First-principles data

Crystal & Space group & Case & Theory & Remark & Result & observed \\
\hline
Ca2GeO4 & Fddd, #70 & point defect Sn_{Ge}, site fraction 1/4 & HSE06 & - & theoretical largest spacing between adjacent energy levels near the Fermi level 4.915 eV; theoretical energy of the lowest unoccupied state relative to the highest occupied state 4.915 eV & - \\
Ga4Al3P7 & Imm2, #44 & - & r2SCAN & - & theoretical largest spacing between adjacent energy levels near the Fermi level 1.908 eV; theoretical energy of the lowest unoccupied state relative to the highest occupied state 1.908 eV & - \\
B20 RuGe & - & - & revPBE0 & doubtful & theoretical largest spacing between adjacent energy levels near the Fermi level 1.434 eV; theoretical energy of the lowest unoccupied state relative to the highest occupied state 1.434 eV & band gap = 0.15 eV (B20 cubic, ceramic, electrical resistivity) \\
Ba2RuO2Se2 & C2/m & As substituting for Se, 25% As & B3PW91 & doubtful: the cells may differ in a second way, such as a distortion that only some of them made, so their differences needn't come from the stated change & theoretical largest spacing between adjacent energy levels near the Fermi level 1.215 eV; theoretical energy of the lowest unoccupied state relative to the highest occupied state 1.215 eV & - \\
ordered Hf0.8Ti0.2S2 & P-3m1, #164 & - & HSE06+D3(BJ) & - & theoretical largest spacing between adjacent energy levels near the Fermi level 1.250 eV; theoretical energy of the lowest unoccupied state relative to the highest occupied state 1.250 eV & - \\
anorpiment (As2S3) & P-1, #2 & - & HSE06+D3(BJ) & - & theoretical largest spacing between adjacent energy levels near the Fermi level 2.458 eV; theoretical energy of the lowest unoccupied state relative to the highest occupied state 2.458 eV & As2S3 (amorphous): optical gap = 2.41 eV (295 K, Tauc plot) \\
Ca4PAsBr2 & P2/m, #10 & point defect I_{Br} (site 2 of 2), site fraction 1/8 & DD-RSH-CAM & - & theoretical largest spacing between adjacent energy levels near the Fermi level 2.658 eV; theoretical energy of the lowest unoccupied state relative to the highest occupied state 2.658 eV & - \\
Na2H4AlO4Cl & P4/nmm, #129 & point defect N_{O}, site fraction 1/16 & HSEsol & doubtful & theoretical largest spacing between adjacent energy levels near the Fermi level 3.402 eV & - \\
Sr2ScRuO6 & R-3 & - & HSE06 & not the ground state & theoretical largest spacing between adjacent energy levels near the Fermi level 1.954 eV; theoretical energy of the lowest unoccupied state relative to the highest occupied state 1.954 eV; maximum spin magnetic moment on a single atom 2.157 μB & Sr2ScRuO6 (P21/c): ordered moment = 1.97 μB (for Ru, 3 K, neutron powder diffraction) \\
rock salt AgCl & Fm-3m, #225 & - & HISS & - & theoretical largest spacing between adjacent energy levels near the Fermi level 3.147 eV; theoretical energy of the lowest unoccupied state relative to the highest occupied state 3.147 eV & band gap = 3.2 eV (298 K) \\
Cd5ZnSe2Te4 & P3m1, #156 & point defect Br_{Te} (site 2 of 4), site fraction 1/16 & HSE06 & - & theoretical largest spacing between adjacent energy levels near the Fermi level 0.857 eV; theoretical energy of the lowest unoccupied state relative to the highest occupied state 0.000 eV & - \\
VNCl4 & P-1, #2 & point defect N_{i}^0, 36 atoms/cell & HSE06+D3(BJ) & - & theoretical largest spacing between adjacent energy levels near the Fermi level 2.366 eV; theoretical energy of the lowest unoccupied state relative to the highest occupied state 2.366 eV; net spin magnetisation per cell 3 μB; maximum spin magnetic moment on a single atom 1.855 μB & - \\